{"compound": "In2CaO4", "space_group": "I4/mmm", "method": "DFT (LDA)", "CBM effective mass [m0]": 0.20}
{"compound": "GaCo2Ir2Mn2Si", "space_group": "P-4m2", "method": "DFT-PBEsol", "density of states within about 0.2 eV of the Fermi energy [states/eV per atom]": 0.368, "spin polarization near EF [%]": 95.30, "arithmetic mean of the Voigt and Reuss shear moduli [GPa]": 87.55, "VRH Young's modulus [GPa]": 234.5, "C11 [GPa]": 392.3, "C12 [GPa]": 127.7}
{"compound": "Ag4Sr", "space_group": "I4/mmm", "system": "+1.6% biaxial strain in the (100) plane, other dimensions held", "method": "DFT-PBEsol", "density of states within about 0.2 eV of the Fermi energy [states/eV per atom]": 0.379, "strain energy per atom [meV atom⁻¹]": 4.843, "mean in-plane stress σ∥ (positive = tensile) [GPa]": 2.114}
{"compound": "langasite-type Sr3Fe3Si2NbO14", "system": "spins up-up-down", "experiment": "Sr3Fe3Si2NbO14 (P321): ordered moment 3.87 μB (for Fe, 1.8 K, neutron powder diffraction)", "method": "DD-RSH-CAM", "remark": "doubtful: differences from other cells or methods may come from unequal k-meshes, smearings or other settings", "maximum atom-resolved spin moment [Bohr magnetons]": 4.386}
{"compound": "MnTiTe4", "space_group": "P-3m1", "method": "vdW-DF-cx", "density of states within about 0.2 eV of the Fermi energy [states/eV per atom]": 0.654, "spin polarization near EF [%]": -5.61, "maximum atom-resolved spin moment [Bohr magnetons]": 2.963}
{"compound": "ScGeIO6", "space_group": "P312", "method": "DFT-PBEsol", "minimum optical phonon frequency ω_min at the Γ point (imaginary modes negative) [cm⁻¹]": -35.12}
{"compound": "CoCs2F5", "space_group": "P4/mmm", "method": "DFT-PBEsol", "bulk modulus [GPa]": 25}
{"compound": "Cr2Ru", "space_group": "P-3m1", "method": "DFT-r2SCAN", "remark": "doubtful", "density of states within about 0.2 eV of the Fermi energy [states/eV per atom]": 1.019, "spin polarization near EF [%]": 85.71, "arithmetic mean of the Voigt and Reuss shear moduli [GPa]": 63.46, "VRH Young's modulus [GPa]": 168.2, "C11 [GPa]": 276.6, "C12 [GPa]": 122.7}
{"compound": "ZnAuAs", "space_group": "P6_3mc", "method": "M11-L", "density of states within about 0.2 eV of the Fermi energy [states/eV per atom]": 0.088}
{"compound": "Mg2SrSb2O8", "space_group": "R-3", "method": "MACE-MPA-0 (machine-learned potential)", "remark": "without LO-TO splitting", "highest Γ-point phonon frequency [cm⁻¹]": 748}
{"compound": "GaB2N2P", "space_group": "Fmm2", "method": "r²SCAN+rVV10", "cell volume per atom [Å^3/atom]": 11.8}
{"compound": "CuMg2", "space_group": "Fm-3m", "method": "DFT-r2SCAN", "crystal density [g/cm³]": 3.081, "average nearest-neighbour interatomic distance [Å]": 2.698, "a [Å]": 6.230, "min. NN distance for Cu [Å]": 2.698}
{"compound": "ScSe", "space_group": "P63/mmc", "system": "on the lattice of ScTe", "method": "PET-OMat-S (machine-learned potential)", "C44 [GPa]": 26.07, "ν_VRH": 0.185, "speed of sound (longitudinal, polycrystalline) [km/s]": 3.937, "S-wave velocity of the polycrystalline material [km/s]": 2.448, "elastic-constant Debye temperature TD [K]": 271.2}
{"compound": "Fe8V3Mg", "space_group": "R3m", "method": "DFT-PBEsol", "remark": "doubtful", "density of states within about 0.4 eV of the Fermi energy [states/eV per atom]": 1.184, "spin polarization near EF [%]": -9.13, "maximum atom-resolved spin moment [Bohr magnetons]": 1.556}
{"compound": "PdAu2CuIn2", "space_group": "P3m1", "method": "OFR2", "density of states within about 0.2 eV of the Fermi energy [states/eV per atom]": 0.256}
{"compound": "InCuBr4", "space_group": "C2/m", "method": "r²SCAN+D3(BJ)", "ΔHf [eV atom⁻¹]": -0.92}
{"compound": "GaAgTe2", "space_group": "I4/mcm", "experiment": "GaAgTe2 (chalcopyrite, I-42d): density 6.05 g/cm³ (X-ray)", "method": "DFT-PBEsol", "crystal density [g/cm³]": 7.242, "average nearest-neighbour interatomic distance [Å]": 2.804, "a [Å]": 7.788, "lattice parameter c [Å]": 6.545, "mean bond length between the Ag site and its 10 nearest neighbours [Å]": 3.272}
{"compound": "Ti2MnPd2CoAl2", "space_group": "P-4m2", "method": "PET-OMat-S (machine-learned potential)", "cell volume per atom [Å^3/atom]": 13.8}
{"compound": "Cu3FeMg2", "space_group": "R-3m", "method": "TASK", "remark": "not the ground state", "density of states within about 0.2 eV of the Fermi energy [states/eV per atom]": 0.502, "spin polarization near EF [%]": -26.69, "maximum atom-resolved spin moment [Bohr magnetons]": 3.033}
{"compound": "In6Se5", "space_group": "C2/m", "method": "DFT-r2SCAN", "ΔHf [eV atom⁻¹]": -0.45}
{"compound": "AlCrF6", "space_group": "P4/mmm", "system": "P4/mmm order with 33% unlike pairs", "method": "DFT-HSE06", "maximum atom-resolved spin moment [Bohr magnetons]": 2.532, "energy relative to the Fm-3m ordering [meV atom⁻¹]": 21.14}
{"compound": "BiVF6", "space_group": "Fm-3m", "method": "r²SCAN+SOC", "theoretical band gap Eg [eV]": 0.00}
{"compound": "HgCd2S2Se", "space_group": "R3m", "method": "PET-OMAD-S+D3(BJ) (machine-learned potential)", "bulk modulus [GPa]": 62}
{"compound": "Co8Li3ZnGe4", "space_group": "I4/mmm", "method": "rev-vdW-DF2", "density of states within about 0.4 eV of the Fermi energy [states/eV per atom]": 0.628}
{"compound": "Ag2NiFe", "space_group": "P4mm", "system": "on the lattice of FeNiCu2", "method": "PBEsol+SOC", "density of states within about 0.2 eV of the Fermi energy [states/eV per atom]": 0.628, "maximum atom-resolved spin moment [Bohr magnetons]": 2.273, "magnitude of the largest atomic orbital magnetic moment [Bohr magnetons]": 0.047}
{"compound": "Cu3AsSe4", "space_group": "Pmm2", "experiment": "Cu3AsSe4 (I-42m): band gap 0.88 eV (298 K)", "method": "TM", "theoretical band gap Eg [eV]": 0.00}
{"compound": "Ir3Mn2Ge", "space_group": "P-3m1", "system": "at 6 GPa", "method": "MACE-MPA-0 (machine-learned potential)", "bulk modulus [GPa]": 276}
{"compound": "TaSn2CrO8", "space_group": "Immm", "method": "DFT-PBEsol", "ΔHf [eV atom⁻¹]": -2.08}
{"compound": "Sr4GeSeBr2", "space_group": "P2/m", "method": "PET-OMAD-S (machine-learned potential)", "cell volume per atom [Å^3/atom]": 32.4}
{"compound": "HfAg2Br5I", "space_group": "I4mm", "method": "rev-vdW-DF2", "CBM effective mass [m0]": 0.35}
{"compound": "Ca2FeIr4Ge3", "space_group": "P-4m2", "method": "PET-OMat-S (machine-learned potential)", "remark": "without LO-TO splitting", "highest Γ-point phonon frequency [cm⁻¹]": 273}
{"compound": "PdNbTaS6", "space_group": "Cm", "method": "rVV10", "cell volume per atom [Å^3/atom]": 20.0}